DFT results

[LDA (VWN)] cubic In1 N1 Y3 (space group Pm3̄m, #221): computed band gap E_g = 0.00 eV
[HSE06] tetragonal Li1 S2 Y1 (space group I4₁/amd, #141): formation energy from the elements = -2.06 eV per atom
[PBEsol] famatinite-type In₀.₂₅Ga₀.₇₅N: computed band gap E_g = 0.97 eV; vs experimental value: In0.25Ga0.75N (alloy, P63mc): band gap = 2.55 eV (film, 105 nm, 295 K, optical transmission)
[MS-B86bl] tetragonal Ti1 Zn1 Zr1 (space group I4mm, #107): average DOS within approximately ±0.2 eV of the Fermi level = 0.985 states/eV per atom, Fermi-surface average of v_F = 2.861 10⁵ m/s
[LAK] cubic Au7 Sn1 (space group Fm3̄m, #225): average volume per atom = 19.9 A^3/atom
[RPA@r²SCAN] WB2 (space group Pmmn): formation energy from the elements = -0.34 eV per atom
[PBEsol] cubic Cr3 Si1 (space group Pm3̄n, #223): average volume per atom = 11.1 A^3/atom; vs experimental value: volume = 11.81 Å³/atom (diffraction)
[LDA] tetragonal Cu1 Ni2 Sn1 (space group P4/mmm, #123): average volume per atom = 12.5 A^3/atom; vs experimental value: Cu1 Ni2 Sn1 (Fm-3m): volume = 13.05 Å³/atom (diffraction)
[r²SCAN+rVV10] tetragonal Co6 Ta1 Ti1 (space group P4/mmm, #123) (remark: doubtful: the average over energy may be far from the value at the Fermi level itself, and can even change the other way): average DOS within approximately ±0.2 eV of the Fermi level = 0.808 states/eV per atom
[HSE06] monoclinic Ca1 Mn1 O8 Se2 (space group C2/m, #12): density = 3.652 g/cc, average nearest-neighbor distance ⟨d_NN⟩ = 1.729 Å, cell parameter a = 8.522 Å, lattice constant b = 5.595 Å, c-axis length = 7.269 Å, conventional unit-cell parameter β = 91.32 °
[LDA] monoclinic Cd3 Se1 Te2 (space group C2/c, #15) (remark: doubtful: it includes the strain energy of another functional's geometry): formation energy from the elements = -0.30 eV per atom
[PBEsol] orthorhombic ordered Sn₀.₅Ge₀.₅S₀.₅Se₀.₅ (space group Pmmn, #59), under an applied pressure of 1 GPa: average volume per atom = 22.2 A^3/atom
[r2SCAN] cubic In1 Sb1 Sn1 (space group F4̄3m, #216): average DOS within approximately ±0.2 eV of the Fermi level = 0.643 states/eV per atom, Fermi-surface average of v_F = 9.751 10⁵ m/s
[PBEsol] rock-salt BaO (space group Fm3̄m, #225), -2.4% (001) biaxial strain (remark: without LO-TO splitting): highest phonon wavenumber at q = 0 (without LO–TO splitting) = 141 1/cm; vs experimental value: unstrained BaO (Fm-3m): highest zone-centre phonon = 146 cm⁻¹ (infrared TO mode)
[r2SCAN] cubic Cl6 Cs2 Ir1 Na1 (space group Fm3̄m, #225): average high-frequency dielectric constant = 3.074, directionally averaged long-wavelength refractive index = 1.753, optical anisotropy Δn (n_e − n_o) = 0.000
[BLYP] B19 TiPt (space group Pmma, #51) (remark: without LO-TO splitting): highest phonon wavenumber at q = 0 (without LO–TO splitting) = 220 1/cm
[PET-OMAD-S (machine-learned potential)] tetragonal As1 Ca2 Mg1 N1 (space group P4/mmm, #123): elastic stiffness coefficient c44 = 65.22 GPa, Hill-averaged Poisson ratio = 0.182, polycrystalline longitudinal elastic wave velocity v_l = 6.664 km/s, polycrystalline transverse sound velocity = 4.155 km/s, Θ_D (elastic) = 512.3 K
[PET-OMat-S (machine-learned potential)] monoclinic Nb1 Ni1 (space group P2₁/m, #11): formation energy from the elements = -0.16 eV per atom; vs experimental value: Nb1 Ni1 (phase not stated): formation enthalpy = -45.2 kJ/mol
[PBEsol] orthorhombic Cu2 Y1 Zr1 (space group Amm2, #38): lowest optical-branch frequency at the BZ center (negative for an imaginary mode) = 117.1 1/cm
[LDA] tetragonal As4 Mg2 Pb1 Si1 (space group I4̄, #82): harmonic mean of the directional hole effective masses = 0.175 m₀
[PBEsol] Rb4AuHCl2 (space group P2/m) (remark: doubtful): harmonic mean of the directional hole effective masses = 3.230 m₀
[r2SCAN] tetragonal ordered Sr₀.₅Ca₀.₅S (space group P4/mmm, #123), +1.5% (001) biaxial strain: average volume per atom = 26.2 A^3/atom
[TM] rhombohedral Br1 F6 Rb1 (space group R3̄m, #166), +3% (101̄0) biaxial strain: average volume per atom = 16.4 A^3/atom
[AM05] tetragonal Au3 Hf2 Rh1 (space group P4mm, #99): average DOS within approximately ±0.2 eV of the Fermi level = 0.463 states/eV per atom
[LDA] AgPd2Sn (space group P4/mmm): average DOS within approximately ±0.4 eV of the Fermi level = 0.450 states/eV per atom
[WC] YSc2GaC (space group P4/mmm): average DOS within approximately ±0.2 eV of the Fermi level = 0.263 states/eV per atom
[HISS] orthorhombic Ag1 Al2 Co4 Cu1 (space group Cmmm, #65), +1.5% (001) biaxial strain (remark: doubtful: the run may have ended in a false, metastable or unconverged electronic or spin state): average DOS within approximately ±0.2 eV of the Fermi level = 0.279 states/eV per atom, degree of spin polarisation around E_F = -6.39 %, max. atomic spin moment m_s = 1.877 μ_B, total energy per atom referenced to zero strain = 161.1 meV per atom, mean biaxial stress (tension positive) = 1.040 GPa
[HISS] Co2Zn2Ge (space group P-3m1): computed band gap E_g = 0.00 eV
[r2SCAN] orthorhombic ordered CsK₀.₅Rb₀.₅Se₀.₅S₀.₅ (space group I2₁2₁2₁, #24): conduction-band effective mass = 0.35 m₀
[PBEsol] monoclinic O8 P2 Sr1 Ta1 (space group C2/m, #12), -1% (001) biaxial strain: cell parameter a = 8.158 Å, lattice constant b = 5.269 Å, c-axis length = 7.489 Å, density = 4.738 g/cc, average nearest-neighbor distance ⟨d_NN⟩ = 1.659 Å, d_min(P–first shell) = 1.509 Å
[HSE06] monoclinic Al1 Si1 Te3 (space group C2/m, #12), +0.5% (001) biaxial strain: computed minimum direct energy gap = 1.804 eV
[PET-OMat-S (machine-learned potential)] orthorhombic Mg1 Nb2 O5 (space group Cmcm, #63): lowest optical-branch frequency at the BZ center (negative for an imaginary mode) = -95.23 1/cm